Simulation summary

Compound	Space group	Case	Method	Remark	Result	experimental value
HgScRbBr6	#149	neutral missing Br atom (VBr), simulation box of 27 atoms	HSE06+SOC	-	calculated widest gap near the Fermi level 1.639 eV; calculated gap between filled and empty levels 0.890 eV; net spin moment of the cell 0.998 μB; largest spin moment on one atom 0.396 μB; largest orbital moment on one atom, in size 0.003 μB	-
ordered BaSe0.5Te0.5	#166	Bi on the Te site (BiTe), 1/7 substitution	hybrid DFT (HSE06)	-	calculated widest gap near the Fermi level 1.326 eV; calculated gap between filled and empty levels 0.000 eV; net spin moment of the cell 1 μB; largest spin moment on one atom 0.579 μB	-
ordered Cd0.25Zn0.75Se	#8	In on the Cd site (InCd), 1/4 substitution	DFT (r2SCAN)	-	calculated widest gap near the Fermi level 1.312 eV; calculated gap between filled and empty levels 0.000 eV	Cd0.25Zn0.75Se (alloy, F-43m): band gap 2.46 eV (film, 15 K, photoluminescence)
ordered PtS1.6Se0.4	#164	-	r2SCAN+D3(BJ)	-	calculated widest gap near the Fermi level 0.575 eV; calculated gap between filled and empty levels 0.575 eV	-
MgGa11B3N3P12	Cm	-	hybrid DFT (HSE06)	-	calculated widest gap near the Fermi level 1.565 eV; calculated gap between filled and empty levels 0.000 eV	-
Mg2GeO4	#74	-	hybrid DFT (HSE06)	-	calculated widest gap near the Fermi level 4.979 eV; calculated gap between filled and empty levels 4.979 eV	Mg2GeO4 (spinel, Fd-3m): optical gap 5.1 eV (film, spectroscopic ellipsometry)
TlFr4F5	#79	O on the F site (OF) (5-fold site), 1/15 substitution	HISS	doubtful	calculated widest gap near the Fermi level 3.174 eV	-
GaInScN3	#12	Sn on the Ga site (SnGa) (site 1 of 2), 1/4 substitution	DFT (LDA)	-	calculated widest gap near the Fermi level 1.321 eV; calculated gap between filled and empty levels 0.000 eV	-
NaC4N3	#2	B on the C site (BC) (site 2 of 4), B doping level: 12.5%	DFT (LDA)	-	calculated widest gap near the Fermi level 2.775 eV; calculated gap between filled and empty levels 0.000 eV	-
MgPb3S4	R-3m	neutral Mg-on-S antisite (next to 3 Mg and 3 Pb), 32-atom cell	hybrid DFT (HSE06)	-	calculated widest gap near the Fermi level 0.462 eV; calculated gap between filled and empty levels 0.000 eV	-
Li2TeI6	-	neutral Li antisite on the Te site (LiTe) in a sheet, simulation box of 63 atoms	WC	-	calculated widest gap near the Fermi level 1.771 eV; calculated gap between filled and empty levels 0.000 eV	-
CrCsSe2	#166	-	DFT-PBEsol	-	calculated widest gap near the Fermi level 0.822 eV; calculated gap between filled and empty levels 0.822 eV	-
In2GeSiO7	#8	Cd on the In site (CdIn), 1/6 substitution	DFT-PBEsol	-	calculated widest gap near the Fermi level 2.348 eV; calculated gap between filled and empty levels 0.000 eV	-
CuC2N3	#63	Se on the N site (SeN) (next to 1 C), 1/24 substitution	HSE06+D3(BJ)	-	calculated widest gap near the Fermi level 1.825 eV; calculated gap between filled and empty levels 1.825 eV; net spin moment of the cell 1 μB; largest spin moment on one atom 0.247 μB	-
Cd4BeTe5	#44	neutral missing Cd atom (VCd) (site 2 of 2), simulation box of 30 atoms	DFT-PBEsol	doubtful: it relaxed to a cell whose proportions differ from the given one's by over 8%	calculated widest gap near the Fermi level 1.024 eV; calculated gap between filled and empty levels 0.000 eV	-
Ac3O4I	#123	neutral native O interstitial (O_i), simulation box of 32 atoms	DFT-PBEsol	-	calculated widest gap near the Fermi level 1.102 eV; calculated gap between filled and empty levels 1.102 eV	-
LuY2La3O9	#156	N on the O site (NO) (next to 2 La, 1 Lu and 1 Y), N doping level: 11.1%	DFT (r2SCAN)	-	calculated widest gap near the Fermi level 1.195 eV; calculated gap between filled and empty levels 1.195 eV	-
SnGa4O7	Pmn21	Ge substituting for Sn, 1 in 4	optB88-vdW	-	calculated widest gap near the Fermi level 2.710 eV; calculated gap between filled and empty levels 2.710 eV	-
Ca2PbI6	R-3m	-	rev-vdW-DF2	-	calculated widest gap near the Fermi level 2.511 eV; calculated gap between filled and empty levels 2.511 eV	-
GaIn4ScN6	#143	Al on the In site (AlIn) (site 1 of 2), 1/12 substitution	GW (G0W0 from PBEsol)	-	calculated widest gap near the Fermi level 1.702 eV; calculated gap between filled and empty levels 1.702 eV	-
NiTa2O6	P42/mnm	As substituting for Ni, 1 in 4	hybrid DFT (HSE06)	-	calculated widest gap near the Fermi level 2.764 eV; calculated gap between filled and empty levels 0.000 eV; net spin moment of the cell 5 μB; largest spin moment on one atom 1.754 μB	-
Sn11InO6F6Br6	#1	-	hybrid DFT (HSE06)	doubtful	calculated widest gap near the Fermi level 1.139 eV	-
In2Al8As5Sb5	P1	-	hybrid DFT (HSE06)	-	calculated widest gap near the Fermi level 0.999 eV; calculated gap between filled and empty levels 0.999 eV	-
4H-ZnS	#186	-	r2SCAN0	-	calculated widest gap near the Fermi level 4.462 eV; calculated gap between filled and empty levels 4.462 eV	band gap 3.85 eV (4H)